Calculated properties

PBEsol gives a neutral Hf vacancy (next to 6 C) in Hf4C3N [Pm-3m] (32-atom cell) a density of states within about 0.4 eV of the Fermi level of 0.249 states/eV per atom.
r2SCAN gives the (11-20) C₂GePb₃ surface [#156] (film thickness 8.0 Å) an ionization energy of 4.31 eV.
LDA predicts that AsO₈PY₂ [#119] has a formation energy of -3.02 eV/atom.
PBEsol0 predicts that FH₄P [#186] has a computed widest gap near the Fermi level of 7.185 eV and a computed gap between filled and empty levels of 7.185 eV.
PBEsol predicts that neutral antisite Zn on the Zr sublattice (ZnZr) in cubic Laves phase Zn₂Zr (Zn-rich case, periodic cell with 24 atoms) has a formation energy of -0.30 eV.
PBE gives ordered RuGe₀.₅Si₀.₅ [#4] a bulk modulus of 188 GPa.
revPBE predicts that AsGa₅P₂Sb₂ [#1] (remark: doubtful: it includes the strain energy of another functional's geometry) has a formation energy of -0.28 eV/atom.
PET-MAD-S 1.6 (machine-learned potential) gives Cu2In2SSe3 [C2] a shear modulus (Hill average) of 21.87 GPa and a Young's modulus (Hill average) of 58.55 GPa.
PBEsol predicts that Sb substituting for Zn (site 1 of 2) in CdZnS2 [P3m1] (1 in 8) has a lattice constant a of 3.996 Å, a lattice constant c of 13.15 Å, a mean distance from the doped site to its 4 nearest neighbours of 2.691 Å and a change in volume per atom of 3.482 %.
PBE+D3(BJ) gives a neutral Mo vacancy (site 1 of 4) in Mo4SSe7 [P3m1] (36-atom cell) (remark: doubtful) a net spin moment of the cell of 0.227 μB and a largest spin moment on one atom of 0.073 μB.
PW91 predicts that a (10-10) surface slab of intermetallic AuCuSn₂ (t ≈ 8 Å, outermost Sn atoms replaced with Ag) has a density of states within about 0.2 eV of the Fermi level of 0.344 states/eV per atom.
PBEsol gives tantalum niobium nitride (TaNbN) [#156] a density of states within about 0.4 eV of the Fermi level of 0.428 states/eV per atom.
PBE+D3 gives a neutral Te-on-Sn antisite in a sheet of SnSb2Te4 (28-atom cell) a work function of 4.30 eV.
PBE predicts that the (100) surface of Hf2GeSi3 [C2] (8.8 Å film) has a work function of 4.02 eV.
HSE06 gives the (110) intermetallic NbBi surface [#109] (film thickness 6.8 Å) (remark: doubtful: the step to a band edge, which was taken from another method's bands, may not hold here) a computed band gap of 0.00 eV.
PBEsol gives chalcopyrite zinc silicon arsenide (remark: doubtful) a mean electronic relative permittivity of 13.07 and a long-wavelength refractive index (mean over directions) of 3.615. As measured, it has an electronic permittivity of 10.308 (in the basal plane) and a refractive index of 3.1 (experimental value quoted from a compilation).